With r²SCAN, we obtain for K2HfF6 (Fm-3m) a ΔH_f of -3.6 eV atom⁻¹.
Calculations on YbNiIn4 (Cmcm) with r²SCAN yield a plasma frequency ω_p of 4.35 eV, a v_F,rms of 6.03 ×10⁵ m/s, a resistivity–mean free path product (ρλ) of 16.5 ×10⁻¹⁶ Ω m², a smallest intraband plasma frequency of 3.39 eV, a highest plasma frequency ω_p in any direction of 5.16 eV and a ρ × λ (best axis) of 12.2 ×10⁻¹⁶ Ω m².
With r²SCAN, we obtain for Rb3TlBe2F8 (P-3m1) an energy offset between the first and second valence bands of 0.93 eV.
Calculations on Sr2Cu6Zn3 (R-3c) with r²SCAN yield a ΔH_f of -0.1 eV atom⁻¹.
With r²SCAN+rVV10, we obtain for In2NpCl4F2 (C2/m) an effective mass of holes in a direction inclined at 26° to [10−1] of 1.3 mₑ, an effective mass of holes in the b direction of 2.1 mₑ and an effective mass of holes in a direction inclined at 11° to [101] of 3.2 mₑ.
With r²SCAN, we obtain for Hf6AlSn2 (P-62m) a Bader volume averaged over Hf sites of 18.7 Å³, a Bader volume averaged over Al sites of 21.9 Å³ and a Bader volume averaged over Sn sites of 29.9 Å³.
With r²SCAN, we obtain for YbAuGaAl2 (I4mm) an absolute value of eQV_zz/h at the aluminum nucleus of 3.54 MHz and a highest nuclear quadrupole resonance frequency of aluminum of 0.991 MHz.
With r²SCAN, we obtain for HfFeIr4Zn2 (P4/mmm) an unscreened plasma energy of the conduction electrons of 3.63 eV, a minimum Drude plasma frequency over polarization directions of 3.53 eV, a lowest plasmon excitation energy of 15.12 eV, a solar absorptance of an opaque sample of 46 %, a luminous transmittance T_lum for a 10 nm thin film of 17 % and a spectral width of the indefinite-permittivity range of 0.00 eV.
Calculations on Rb2KBi (P63/mmc) with r²SCAN+rVV10 yield a ΔH_f of -0.5 eV atom⁻¹.
Calculations on CsPbF3 (R3c) with r²SCAN yield a B_0 of 33 GPa.
With r²SCAN, we obtain for Ni2RuPtAl4 (R-3m) a C_abs/V of a small sphere in water (400–700 nm) of 23 μm²/μm³ and a C_abs/V of a small sphere in water (700–1350 nm) of 5.3 μm²/μm³.
With r²SCAN, we obtain for Na2ZnGe (Cmcm) a volume per atom of 23 A^3/atom. Measurements on it find a volume of 23.45 Å³/atom (167 K, diffraction).
Calculations on TiPt12In3 (P4/mmm) with r²SCAN yield a Fermi-level DOS including spin-orbit effects of 0.59 per eV per atom.
With r²SCAN+rVV10, we obtain for Ag2InSe3 (Cc) an orbital-resolved DOS at E_F for Ag 4d (eV⁻¹ per Ag atom) of 0.38, an orbital-resolved DOS at E_F for In 5s (eV⁻¹ per In atom) of 0.010, an orbital-resolved DOS at E_F for In 5p (eV⁻¹ per In atom) of 0.041 and an orbital-resolved DOS at E_F for Se 4p (eV⁻¹ per Se atom) of 0.74.
With r²SCAN, we obtain for Er7Ni2Te2 (Imm2) an unscreened plasma energy of the conduction electrons of 2.10 eV, a minimum Drude plasma frequency over polarization directions of 1.01 eV, a lowest plasmon excitation energy of 14.70 eV, a solar absorptance of an opaque sample of 51 %, a luminous transmittance T_lum for a 10 nm thin film of 37 % and a spectral width of the indefinite-permittivity range of 0.00 eV.
With r²SCAN, we obtain for LaMg8Ni4 (I4/mmm) an absolute value of eQV_zz/h at the nickel nucleus of 12.3 MHz and a highest nuclear quadrupole resonance frequency of nickel of 6.50 MHz.
With r²SCAN+rVV10, we obtain for Ba2NiPt (R3m) an average Bader charge of Ba of 0.87 e, an average Bader charge of Ni of -0.33 e and an average Bader charge of Pt of -1.33 e.
With r²SCAN+rVV10, we obtain for K2H4TeO6 (C2/c) a conduction-band effective mass of 0.59 mₑ.
Calculations on TaAl2 (Pnma) with r²SCAN yield a perceptual lightness L* of 77, a redness (a*) of 2, a b* of 0.00 and a metric chroma C*_ab of 2.
Calculations on ScZrInGa (P4mm) with r²SCAN yield a n(In 5p) per atom summed over filled states of 2.3, a centre of gravity of the occupied In 5p states with respect to the Fermi energy of -2.74 eV, a n(Ga 4s) per atom summed over filled states of 1.1, a centre of gravity of the occupied Ga 4s states with respect to the Fermi energy of -6.62 eV, a n(Ga 4p) per atom summed over filled states of 2.3 and a centre of gravity of the occupied Ga 4p states with respect to the Fermi energy of -2.58 eV.
Calculations on FeNi4Pt (C2/m) with r²SCAN yield a n(Fe 3d) per atom summed over filled states of 6.6, a centre of gravity of the occupied Fe 3d states with respect to the Fermi energy of -3.62 eV, a n(Ni 3d) per atom summed over filled states of 8.8, a centre of gravity of the occupied Ni 3d states with respect to the Fermi energy of -2.20 eV, a n(Pt 5d) per atom summed over filled states of 9.0 and a centre of gravity of the occupied Pt 5d states with respect to the Fermi energy of -4.17 eV.
With r²SCAN, we obtain for La5AgSn2 (I4/mmm) a Fermi-level DOS including spin-orbit effects of 1.02 per eV per atom.
With r²SCAN, we obtain for Rb2LiScF6 (Fm-3m) a DOS effective mass m_d* of the conduction band of 24 mₑ, an effective conduction band density of states (300 K) of 3e+21 cm^-3, an energy difference between the first and second conduction bands of 0.00 eV, a m_h* of 4.8 mₑ, a density-of-states mass m_d* for holes of 17 mₑ and a N_v at 300 K of 1.7e+21 cm^-3.
With r²SCAN+rVV10, we obtain for Au2HfBr6 (C2/c) a n(Au 5d) per atom summed over filled states of 9.7, a centroid of the occupied Au 5d PDOS (E_VBM = 0) of -2.41 eV, a n(Hf 5d) per atom summed over filled states of 2.5, a n(Br 4p) per atom summed over filled states of 5.3 and a centroid of the occupied Br 4p PDOS (E_VBM = 0) of -3.02 eV.